DFT results

With DFT-PBEsol, we obtain for SnGe3S2TeSe (space group Cm) (at 0.5 GPa) a maximum first-shell bond length around selenium of 2.997 Å and a ΔV/V of -1.065 %. With DFT (LDA), we obtain for B3 BeSe a directional harmonic mean hole mass ⟨1/m$_h$*⟩⁻¹ of 0.340 m0. With optB88-vdW, we obtain for Zr4FeIr3 (space group I4/mmm) a net spin moment of 0.20 μB/atom. With MACE-MPA-0 (machine-learned potential), we obtain for trigonal IrNi$_4$Ag (space group P3m1) an incompressibility of 196 GPa. With DFT-r2SCAN, we obtain for orthorhombic K$_2$Pd$_2$CoS$_4$ (space group Fmmm) (AFM stacking of FM (010) layers) (remark: doubtful: it includes the strain energy of another functional's geometry) an energy difference ΔE relative to the calculation started from ferromagnetic (FM) order of -5.65 meV per Co atom. With DFT-HSE06, we obtain for tetragonal BaZrO$_3$ (space group I4/mcm) ([100]–[001] shear strain: +2.25%) a strong-absorption edge at α = 10 × 10⁴ cm⁻¹ of 5.407 eV, a reflectivity R(λ = 589 nm) of 13.26 %, an optical constant n at 589 nm of 2.145, an extinction coefficient κ (λ = 589 nm) of 0.000, an optical constant n at 193 nm of 2.776 and an extinction coefficient κ (λ = 193 nm) of 0.588. With DFT-HSE06, we obtain for Pb2CdSnTe4 (space group R3m) a volume per atom of 32.2 Å³ per atom. Calculations on monoclinic BeCuGaSe$_3$ (space group Cc) with DFT-r2SCAN yield a calculated VBM–CBM gap of 1.32 eV. With DFT-PBEsol, we obtain for rhombohedral BaCaZn$_2$ (space group R3m) a softest optical mode frequency at q = 0 (negative if unstable) of 62.82 cm-1. With r²SCAN+D3(BJ), we obtain for orthorhombic Mg$_8$SeTe$_7$ (space group Fmm2) (+1.5% (100) biaxial strain, out-of-plane dimension fixed) a directional harmonic mean hole mass ⟨1/m$_h$*⟩⁻¹ of 0.751 m0. Calculations on ScMn2Ga4 (space group I4/mmm) with DFT-HSE06 (remark: doubtful) yield an elastic constant C$_{44}$ of 37.77 GPa, a ν$_H$ of 0.241, a polycrystalline longitudinal sound velocity of 4.564 km/s, a v$_t$ (polycrystal) of 2.665 km/s and a θ$_D$ from elastic constants of 343.6 K. Calculations on tetragonal RhPd (space group I4$_1$/amd) (ε_[001] = +1%, uniaxial) with DFT-r2SCAN yield a strain averaged over the two transverse directions of -0.353 %. With DFT-PBEsol, we obtain for Ti3GaC (space group Pm-3m) a ΔE$_f$ of -0.70 eV per atom. With PBEsol+D3, we obtain for cubic Rb$_2$MgCdF$_6$ (space group Fm$\bar{3}$m) (+2% (001) biaxial strain, out-of-plane dimension fixed) a CBM effective mass of 0.50 m0. With DFT-PBEsol, we obtain for fluorite-type PtAl$_2$ a density of states within about 0.2 eV of the Fermi energy of 0.392 states/eV per atom and an average electron speed at the Fermi level of 9.994 10⁵ m/s. Calculations on Sc2PBi (space group P63/mmc) with DFT-HSE06 yield a ΔE$_f$ of -1.26 eV per atom. With PBE0, we obtain for rhombohedral Sb$_2$Se$_3$ (space group R$\bar{3}$c) a calculated VBM–CBM gap of 1.32 eV. In the lab, Sb2Se3 (orthorhombic, Pnma) shows a band gap of 1.2 eV (0 K, approximate). Calculations on monoclinic H$_8$Co$_3$P$_2$O$_{12}$ (space group P2$_1$/c) with DFT-HSE06 yield a mean distance between the Co site and its first-shell neighbors of 2.103 Å. Calculations on tetragonal Ba$_2$MgCd$_4$Al$_3$ (space group P$\bar{4}$m2) with LAK yield a calculated VBM–CBM gap of 0.00 eV. With r²SCAN+rVV10, we obtain for C3H5AuClN (space group P21/m) (at 0.5 GPa) a calculated VBM–CBM gap of 3.62 eV. Calculations on Y2TeS (space group R3m) with PET-MAD-S 1.6 (machine-learned potential) yield a shear modulus (VRH average) of 44.47 GPa, an isotropic Young's modulus in the Voigt–Reuss–Hill (VRH) scheme of 110.8 GPa, a relative total energy (P63/mmc phase taken as zero) of 21.46 meV/atom, a ν$_H$ of 0.246, a polycrystalline longitudinal sound velocity of 4.859 km/s and a v$_t$ (polycrystal) of 2.821 km/s. With PET-OMat-S (machine-learned potential), we obtain for tetragonal Sr$_2$Au$_4$AgSn$_3$ (space group P$\bar{4}$m2) (+2% (001) biaxial strain, out-of-plane dimension fixed) a ΔE vs. the undeformed cell of 6.766 meV/atom and an average of the two in-plane principal stresses (tension taken as positive) of 2.051 GPa. Calculations on tetragonal SrCrPO$_2$ (space group P4/mmm) (external pressure of 4 GPa) with DFT (LDA) yield a density of states within about 0.2 eV of the Fermi energy of 0.601 states/eV per atom. Calculations on Nb5Ni (space group P4/mmm) with DFT-HSE06 yield a density of states within about 0.2 eV of the Fermi energy of 0.803 states/eV per atom. With r²SCAN+rVV10, we obtain for trigonal Sn$_5$S$_7$ (space group P$\bar{3}$m1) (biaxial ε$_∥$ = -0.8%, (0001) plane) a lattice parameter a of 3.840 Å, a c of 21.65 Å, a mass per unit volume of 4.912 g/cm³, an avg. NN distance r$_{NN}$ of 2.658 Å, a minimum first-shell coordination distance d$_{min}$ of Sn of 2.601 Å and a maximum first-shell bond length around tin of 2.921 Å. Calculations on Ti3RuCoCu (space group P4mm) with DFT-PBEsol yield a density of states within about 0.4 eV of the Fermi energy of 0.928 states/eV per atom. Calculations on triclinic C$_{10}$H$_{10}$O$_4$Te$_2$ (space group P$\bar{1}$) with r²SCAN+D3(BJ) yield a CBM effective mass of 1.31 m0. With DFT-r2SCAN, we obtain for cubic VRh$_3$ (space group Pm$\bar{3}$m) (biaxial ε$_∥$ = -0.8%, (001) plane) a volume per atom of 13.4 Å³ per atom. In the lab, unstrained VRh3 (Pm-3m) shows a volume of 13.55 Å³/atom (diffraction). Calculations on monoclinic Au$_4$In$_4$TeSe$_7$ (space group Pm) with SevenNet-l3i5 (machine-learned potential) yield a volume per atom of 31.9 Å³ per atom. Calculations on tetragonal CaIr$_2$Al$_7$ (space group I4/mmm) with r²SCAN+rVV10+SOC yield a volume per atom of 17.7 Å³ per atom. With r²SCAN+D3(BJ), we obtain for trigonal In$_3$Ga$_5$Se$_5$S$_3$ (space group P3m1) (biaxial ε$_∥$ = +1.5%, (0001) plane) a strain perpendicular to the (0001) plane of -0.987 %. With GLLB-SC, we obtain for rhombohedral CsBrF$_6$ (space group R$\bar{3}$m) (ε_[0001] = +3%, uniaxial) a calculated VBM–CBM gap of 6.11 eV.